Computed values

According to OFR2, rhombohedral TaK7O6 (No. 146) has a CBM effective mass of 0.55 m_0.
According to HSE06+D3, monoclinic zirconium trisulfide (No. 11) ([100] axis strained uniaxially by +2%) has an a of 5.226 Å, a lattice parameter b of 3.612 Å, a lattice constant c of 9.130 Å, a crystallographic density Dx of 3.638 g/cc, an average nearest-neighbor distance of 2.319 Å and a minimum distance from Zr to its nearest neighbors of 2.590 Å. Measurements on ZrS3 (P21/m) find a = 5.12, b = 3.62, c = 8.98 Å (powder X-ray diffraction, on the paper's own axes). Measurements on unstrained ZrS3 (monoclinic, P21/m) find a density of 3.66 g/cm³ (298 K).
According to r²SCAN, Sc3Zn2Ga (P-3m1) (-1.6% biaxial strain in the (0001) plane) has a (0001) out-of-plane strain of 0.601 %.
According to HISS, cubic PbMn3 (No. 225) (remark: not the ground state; without LO-TO splitting) has an ω_max(Γ) of 156 cm⁻¹.
At the r2SCAN+SOC level, tetragonal ZnCuAgGeTe4 (No. 82) ((001) biaxial strain, ε = +1.5%) shows a N(E) within ~0.2 eV of EF of 0.069 states/eV per atom.
At the TM level, monoclinic Al7Cu (No. 12) shows a calculated bandgap of 0.00 eV.
At the r²SCAN level, chalcopyrite CuGaS2 (I-42d) (-0.75% biaxial strain in the (001) plane) (remark: without LO-TO splitting) shows an ω_max(Γ) of 365 cm⁻¹. In experiments on unstrained CuGaS2 (chalcopyrite, I-42d), the highest zone-centre phonon is 372 cm⁻¹ (Raman spectroscopy).
According to DSH, rhombohedral magnesium telluride (No. 166) (+2% strain along the [11-20] axis, no transverse cell relaxation) has a calculated direct gap Eg,dir of 3.576 eV. When unstrained MgTe (F-43m) is measured, the band gap is 3.67 eV (2 K).
At the PBEsol level, orthorhombic Mg3Sr2O5 (No. 71) shows a one-third of the trace of the high-frequency dielectric tensor of 3.810 and a zero-frequency electronic refractive index (directional average) of 1.952.
At the PBEsol level, orthorhombic ordered BaSe0.25S0.5Te0.25 (No. 47) ([001] axis strained uniaxially by +0.5%) shows a calculated bandgap of 1.67 eV.
According to r²SCAN, In2Al3N5 (R-3m) has a frequency of the lowest Γ-point optical mode (negative values denote imaginary frequencies) of 92.40 cm⁻¹, a directionally averaged lattice thermal conductivity κL at 300 K of 11.60 W m-1 K-1, a lattice thermal conductivity κ⊥ (normal to c) at 300 K of 12.86 W m-1 K-1, a c-axis lattice thermal conductivity at 300 K of 9.071 W m-1 K-1 and a direction-averaged lattice contribution to the thermal conductivity at 300 K with every element isotopically pure of 11.61 W m-1 K-1.
At the BEEF-vdW level, SnPbMg2SeTe3 (Pm) shows an atomic volume of 35.0 Å³ per atom.
According to r2SCAN+D3(BJ), Mo3S3Se2Te (P3m1) has an atomic volume of 19.8 Å³ per atom.
At the r²SCAN level, MgTlAs (P4/nmm) (remark: without LO-TO splitting) shows an ω_max(Γ) of 268 cm⁻¹.
According to HSE06, GeSi3 (P-6m2) (-2% biaxial strain in the (0001) plane) has a calculated direct gap Eg,dir of 1.806 eV.
According to r²SCAN, tetragonal Ga2InP2As (No. 119) has a hole effective mass (harmonic mean over directions) of 0.174 m_0.